1. Ti (Fm-3m): RPBE volume 17.8 Å³ per atom; vs experimental value: Ti (P63/mmc): volume = 17.64 Å³/atom (diffraction)
2. CuPdCoFe (Pmmm): BLYP magnetic moment 1.20 μB per atom
3. ZnSn3O4 (I4mm): optB88-vdW (remark: without LO-TO splitting) highest zone-center phonon 546 cm⁻¹
4. SnSi₄C₅ (P3m1): MACE-MPA-0 (machine-learned potential) (remark: without LO-TO splitting) highest zone-center phonon 826 cm⁻¹